When TlGaSe2 (I4/mcm) is measured, a = 8.053, c = 6.417 Å and the density is 6.72 g/cm³ (TlSe type, high-pressure form II, directly measured density). TlGaSe2 [I4/mcm] was studied in r2SCAN, where its lattice parameter along the a axis equals 8.131 Å, its lattice constant c equals 6.456 Å, its ρ equals 6.724 g/cc and its average nearest-neighbor distance equals 2.637 Å.
Within PBE, PbZnSSe [P3m1] (at 6 GPa) is found to have a lattice parameter along the a axis of 3.936 Å, a lattice constant c of 22.96 Å, a ρ of 6.204 g/cc, an average nearest-neighbor distance of 2.483 Å, a distance from sulfur to the closest atom in its first coordination shell of 2.332 Å and a maximum first-shell S–neighbour separation r$_{max}$ of 2.907 Å.
A free-standing 2D crystal of NbSnS$_{4}$ (-0.75% uniaxial strain in its plane, at right angles to a shortest lattice vector) was studied in PBEsol, where its lattice parameter along the a axis equals 3.500 Å, its lattice parameter b equals 6.356 Å, its average nearest-neighbor distance equals 2.480 Å, its vertical distance between the top and bottom atoms equals 2.899 Å, its distance from sulfur to the closest atom in its first coordination shell equals 2.452 Å and its maximum first-shell S–neighbour separation r$_{max}$ equals 2.608 Å.
AuInI$_{4}$ [C2/m] (at 4 GPa) was studied in PBE+D3(BJ), where its lattice parameter along the a axis equals 12.92 Å, its lattice parameter b equals 4.083 Å, its lattice constant c equals 6.998 Å, its ρ equals 7.489 g/cc, its average nearest-neighbor distance equals 2.897 Å and its distance from iodine to the closest atom in its first coordination shell equals 2.885 Å.
Within PBEsol, Cd$_{5}$S$_{4}$Te [R3m] (-1.5% uniaxial strain along [0001]) is found to have a lattice parameter along the a axis of 4.230 Å, a lattice constant c of 51.02 Å, a ρ of 5.153 g/cc, an average nearest-neighbor distance of 2.541 Å, a distance from tellurium to the closest atom in its first coordination shell of 2.728 Å and a maximum first-shell Te–neighbour separation r$_{max}$ of 2.791 Å.
Within PBE, Hf$_{2}$NbMoN$_{4}$ [P3m1] (-0.8% biaxial strain in the (0001) plane) is found to have a lattice parameter along the a axis of 2.982 Å, a lattice constant c of 11.59 Å, a ρ of 11.20 g/cc, an average nearest-neighbor distance of 2.243 Å, a distance from hafnium to the closest atom in its first coordination shell of 2.261 Å and a maximum first-shell Hf–neighbour separation r$_{max}$ of 2.271 Å.
Within PBE, In$_{3}$GaAs$_{2}$Sb$_{2}$ [P-4m2] is found to have a lattice parameter along the a axis of 4.464 Å, a lattice constant c of 12.61 Å, a ρ of 5.336 g/cc and an average nearest-neighbor distance of 2.700 Å.
In experiments on unstrained MgSiO3 (ilmenite type, R-3), a = 4.728, c = 13.559 Å. In experiments on unstrained MgSiO3 (ilmenite, R-3), the density is 3.81 g/cm³ (from X-ray cell). Within PBEsol, akimotoite (MgSiO3) [R-3] (-1.5% biaxial strain in the (0001) plane) is found to have a lattice parameter along the a axis of 4.677 Å, a lattice constant c of 13.67 Å, a ρ of 3.862 g/cc, an average nearest-neighbor distance of 1.803 Å, a distance from magnesium to the closest atom in its first coordination shell of 1.978 Å and a maximum first-shell Mg–neighbour separation r$_{max}$ of 2.158 Å.
Measurements on unstrained AlAs (zincblende, F-43m) find a density of 3.76 g/cm³ (calculated from lattice parameter). wurtzite AlAs (+3% biaxial strain in the (0001) plane) was studied in LDA, where its lattice parameter along the a axis equals 4.101 Å, its lattice constant c equals 6.456 Å, its ρ equals 3.599 g/cc, its average nearest-neighbor distance equals 2.459 Å, its distance from arsenic to the closest atom in its first coordination shell equals 2.459 Å and its maximum first-shell As–neighbour separation r$_{max}$ equals 2.490 Å.
Within PBEsol, Cd$_{3}$Hg$_{3}$Se$_{2}$Te$_{4}$ [P3m1] is found to have a lattice parameter along the a axis of 4.507 Å, a lattice constant c of 22.03 Å, a ρ of 6.889 g/cc and an average nearest-neighbor distance of 2.737 Å.
In the lab, unstrained ZrBeSi (filled NiAs type, P63/mmc) shows a = 3.71, c = 7.19 Å (X-ray diffraction) and a density of 4.95 g/cm³ (X-ray diffraction). ZrBeSi [P6$_{3}$/mmc] (-2% biaxial strain in the (11-20) plane) was studied in PBEsol, where its lattice parameter along the a axis equals 3.665 Å, its lattice constant c equals 7.009 Å, its ρ equals 5.154 g/cc, its average nearest-neighbor distance equals 2.320 Å, its distance from zirconium to the closest atom in its first coordination shell equals 2.720 Å and its maximum first-shell Zr–neighbour separation r$_{max}$ equals 2.779 Å.
Within PBE+D3(BJ), InGa$_{3}$TeSe$_{3}$ [P3m1] (at 1.5 GPa) is found to have a lattice parameter along the a axis of 3.857 Å, a lattice constant c of 16.01 Å, a ρ of 5.544 g/cc, an average nearest-neighbor distance of 2.526 Å, a distance from tellurium to the closest atom in its first coordination shell of 2.768 Å and a maximum first-shell Te–neighbour separation r$_{max}$ of 2.768 Å.
Co$_{3}$Pd [P-3m1] was studied in PBEsol, where its lattice parameter along the a axis equals 2.560 Å, its lattice constant c equals 32.67 Å, its ρ equals 10.14 g/cc and its average nearest-neighbor distance equals 2.474 Å.
Within PBEsol, Au$_{3}$CdSn [P3m1] is found to have a lattice parameter along the a axis of 4.581 Å, a lattice constant c of 5.700 Å, a ρ of 13.18 g/cc, an average nearest-neighbor distance of 2.774 Å, a distance from tin to the closest atom in its first coordination shell of 2.761 Å and a maximum first-shell Sn–neighbour separation r$_{max}$ of 3.308 Å.
InCu$_{7}$O$_{4}$ [P2/m] was studied in PBEsol, where its lattice parameter along the a axis equals 4.272 Å, its lattice constant c equals 6.852 Å, its ρ equals 6.316 g/cc, its average nearest-neighbor distance equals 1.885 Å and its lattice angle β of the conventional cell equals 101.2 degrees.
ZrMoN2 [P-6m2] (-0.75% biaxial strain in the (0001) plane) was studied in PBEsol, where its lattice parameter along the a axis equals 2.914 Å, its lattice constant c equals 5.835 Å, its ρ equals 8.325 g/cc, its average nearest-neighbor distance equals 2.183 Å, its distance from molybdenum to the closest atom in its first coordination shell equals 2.137 Å and its maximum first-shell Mo–neighbour separation r$_{max}$ equals 2.137 Å.